First-principles data

| Crystal | Space group | Case | Method | Remark | Result | lab value |
|---|---|---|---|---|---|---|
| orthorhombic H4CuO2Cl2 | Pmna, #53 | at 5 GPa | r2SCAN+D3(BJ) | - | average volume per atom 10.3 Å³/atom | H4CuO2Cl2 (Pmna) at ambient pressure: volume = 12.24 Å³/atom (100 K, diffraction) |
| NiAs-type IrSn | - | +0.75% (11-20) biaxial strain | r2SCAN | - | average volume per atom 19.6 Å³/atom | unstrained IrSn (P63/mmc): volume = 19.05 Å³/atom (diffraction) |
| tetragonal BaSnZrTiO6 | P4mm, #99 | - | r2SCAN | - | hole eff. mass (directional harmonic avg.) 0.738 mₑ | - |
| ZrCo2Si3 | I4/mmm | - | SevenNet-l3i5 (machine-learned potential) | - | elastic constant C44 37.43 GPa; Hill-averaged Poisson ratio 0.391; polycrystalline P-wave velocity 6.130 km s⁻¹; shear sound speed (polycrystalline) 2.595 km s⁻¹; elastic-constant Debye temperature T_D 362.4 K | - |
| cubic Cs2InBiBr6 | Fm-3m, #225 | +1% (001) biaxial strain | PBEsol | - | CBM effective mass 0.11 mₑ | - |
| tetragonal Pb5S2SeTe2 | I4mm, #107 | +2% (110) biaxial strain | r2SCAN | doubtful | hole eff. mass (directional harmonic avg.) 0.347 mₑ | - |
| cubic ZnIr2Ge | Fm-3m, #225 | - | WC | - | average volume per atom 13.8 Å³/atom | - |
| orthorhombic Ti3Ru | Immm, #71 | - | PET-OMat-S (machine-learned potential) | without LO-TO splitting | highest phonon wavenumber at q = 0 (without LO–TO splitting) 276 1/cm | - |
| trigonal Au2Al3 | P-3m1, #164 | - | rMS-RPBEl | - | average volume per atom 17.8 Å³/atom | - |
| monoclinic NiGeF4 | C2/c, #15 | - | PBEsol+DMFT | - | maximum PM-phase persistent d-shell moment 1.932 μB; largest instantaneous d-shell moment m_inst 1.949 μB | - |
| Sr2PtH4 | I4/mmm | - | PBEsol | - | elastic-constant Debye temperature T_D 280.3 K | - |
| trigonal BaPb2Te3 | P-3m1, #164 | - | SCAN+rVV10 | - | formation energy -0.89 eV per atom | - |
| tetragonal Hf4Ru5Zn | P4/mmm, #123 | - | PBEsol | without LO-TO splitting | highest phonon wavenumber at q = 0 (without LO–TO splitting) 225 1/cm | - |
| Gd4BiSbO4 | P4/mmm | - | PBEsol | - | shear sound speed (polycrystalline) 2.059 km s⁻¹; elastic-constant Debye temperature T_D 252.2 K | - |
| monoclinic RuMo3 | P21/m, #11 | - | r2SCAN+rVV10 | doubtful: it includes the strain energy of another functional's geometry | formation energy 0.25 eV per atom | - |
| Ni5SnSb | P4/mmm | - | optPBE-vdW | - | formation energy -0.11 eV per atom | - |